Simulation summary

TaCa$_{2}$N$_{3}$ (C2/c)
functional: DFT (LDA)
theoretical energy gap: 1.18 eV

ceria (CeO$_{2}$), -4.5% biaxial strain in the (110) plane
functional: r2SCAN0+SOC
theoretical energy gap: 4.58 eV
experimental value: unstrained CeO2 (fluorite, Fm-3m): band gap = 3.23 eV (diffuse reflectance)

half-Heusler GaPtTa, -1% uniaxial strain along [110]
functional: DFT-HSE06
theoretical energy gap: 1.51 eV

Ba2Pt2Zn (R-3m)
functional: DFT-PBEsol
theoretical energy gap: 0.00 eV

zinc-blende CdS (F-43m)
functional: DFT-PBEsol
theoretical energy gap: 1.01 eV
experimental value: band gap = 2.5 eV (β, zincblende)

ordered Hg$_{0.6}$Zn$_{0.4}$Te (Imm2)
functional: B3LYP
theoretical energy gap: 0.86 eV

B$_{5}$N$_{3}$Sb$_{2}$ (Imm2)
functional: DFT-HSE06
theoretical energy gap: 0.00 eV

CrBiF$_{6}$ (R-3)
functional: PBEsol+DMFT
theoretical energy gap: 4.36 eV

Al$_{2}$InNAs$_{2}$ (Imm2), -0.75% biaxial strain in the (100) plane
functional: DFT-HSE06
theoretical energy gap: 0.87 eV

Bi$_{2}$SnIn$_{5}$SbTe (P1)
functional: DFT-r2SCAN
theoretical energy gap: 0.00 eV

ordered AlP$_{0.5}$As$_{0.25}$Sb$_{0.25}$ (Pmm2), at 0.5 GPa
functional: DFT-HSE06
theoretical energy gap: 1.12 eV

Hg$_{2}$MgTe$_{3}$ (Imm2)
functional: DD-RSH-CAM
theoretical energy gap: 1.13 eV

TiMo2NbC4 (Pmm2)
functional: HISS
theoretical energy gap: 0.00 eV

NbTi$_{3}$CN$_{3}$ (Pmm2), on the lattice of Ti3VCN3
functional: AM05
theoretical energy gap: 0.00 eV

ordered Mg$_{0.75}$Zn$_{0.25}$O (Pmm2)
functional: DFT-HSE06
theoretical energy gap: 3.58 eV

Al$_{4}$GaInN$_{5}$As (Cm)
functional: LAK
theoretical energy gap: 0.00 eV

PdSiS$_{3}$ (C2/m)
functional: PBEsol+SOC
theoretical energy gap: 1.05 eV

thortveitite-type In$_{2}$Si$_{2}$O$_{7}$
functional: evGW0@r2SCAN
remark: doubtful: the step to a band edge, which was taken from another method's bands, may not hold here
theoretical energy gap: 5.65 eV

ordered PbS$_{0.5}$Se$_{0.25}$Te$_{0.25}$ (I-4m2), at 1.5 GPa
functional: HISS
theoretical energy gap: 0.48 eV

LiTaO3 (P-1)
functional: DFT-PBEsol
theoretical energy gap: 4.27 eV
experimental value: LiTaO3 (R3c): band gap = 4.7 eV

ordered Hg$_{0.375}$Zn$_{0.625}$S$_{0.625}$Se$_{0.375}$ (P3m1), -2.4% biaxial strain in the (0001) plane
functional: DFT-HSE06
theoretical energy gap: 0.55 eV

ordered CdSe$_{0.5}$Te$_{0.5}$ (R-3m)
functional: HSEsol
theoretical energy gap: 0.00 eV

WVNbTi (F-43m)
functional: HSEsol+SOC
theoretical energy gap: 0.00 eV

Ba2CaGeTe4 (P2/m), on the lattice of Ba2CaSnTe4
functional: rSCAN
theoretical energy gap: 1.91 eV